Computed values

## α-TeO2 in P41212
MACE-MPA-0 (machine-learned potential) results
formation energy: -1.2 eV/atom
experiment: formation enthalpy -323.42 kJ/mol, or -1.1174 eV/atom (298 K)

## CsSnBi in P63mc, (10-10) surface, 11.9 Å film
N12 results
remark: doubtful: it includes the strain energy of another functional's geometry
surface energy: 0.3 J/m2

## Mg2LaAg in F-43m, No. 216, neutral Va_Mg defect (next to 4 Ag and 4 Mg), 64-atom cell
HISS results
density of states within about 0.4 eV of the Fermi level: 0.534 states/eV per atom

## Nb4CoAs in P4/mcc
r2SCAN+rVV10 results
density of states within about 0.4 eV of the Fermi level: 0.738 states/eV per atom

## GeAs2Te4 in R-3m, No. 166, Fe_Ge defect, 14.3% Fe
HSE06 results
remark: doubtful: the k-points may have missed a band edge, or a crossing of bands
calculated widest gap near the Fermi level: 0.972 eV
calculated gap between filled and empty levels: 0.972 eV

## VGeSb, thin film exposing the (100) face, about 7 Å thick (on the ordered crystal's own axes), with Nb for the outermost V
PBEsol results
density of states within about 0.2 eV of the Fermi level: 0.856 states/eV per atom
spin polarisation near the Fermi level: -0.20 %
largest spin moment on one atom: 0.115 μB

## Ti5WCo4 in P4/mmm, No. 123
EAM (force field) results
lowest optical phonon at the zone centre (negative if imaginary): 67.87 cm⁻¹

## BaPt3 in C2/m, No. 12, neutral Va_Pt defect (site 2 of 3), 36-atom cell
r2SCAN results
density of states within about 0.4 eV of the Fermi level: 0.517 states/eV per atom

## CdCl2-type NiO2, atomically thin sheet, 2 layers
HSE12 results
electron affinity: 6.7 eV

## Sc3CoIn2 in P4/mmm, No. 123, neutral Co_i defect, 24-atom cell
r2SCAN results
density of states within about 0.4 eV of the Fermi level: 0.409 states/eV per atom
spin polarisation near the Fermi level: 4.12 %
net spin moment of the cell: 3.195 μB
largest spin moment on one atom: 1.553 μB

## V6CuAg3 in Amm2
SOGGA results
remark: doubtful: it includes the strain energy of another functional's geometry
formation energy: 0.1 eV/atom

## α-AgGaO2 in R-3m, No. 166
HSE06 results
calculated widest gap near the Fermi level: 2.062 eV
calculated gap between filled and empty levels: 2.062 eV
experiment: band gap 2.5 eV (3-layer polytype, powder, diffuse reflectance)

## BaAgBiSe3 in P21/m, No. 11
PBEsol results
lowest optical phonon at the zone centre (negative if imaginary): 31.16 cm⁻¹

## 1T-ZrTe2 in P-3m1, No. 164, Sb_Zr defect, 1 in 9
HSE06+D3(BJ) results
density of states within about 0.4 eV of the Fermi level: 0.219 states/eV per atom

## TiRe2S3Se3 in Cm
r2SCAN+D3(BJ) results
density: 7.255 g/cm³
mean distance to the nearest neighbour: 2.424 Å
lattice constant a: 12.84 Å
lattice constant b: 3.227 Å
lattice constant c: 9.823 Å
β of the conventional cell: 122.1 °

## Sr2Sn2Bi (110) in Cmmm, No. 65, 8.7 Å film
r2SCAN+SOC results
density of states within about 0.2 eV of the Fermi level: 0.579 states/eV per atom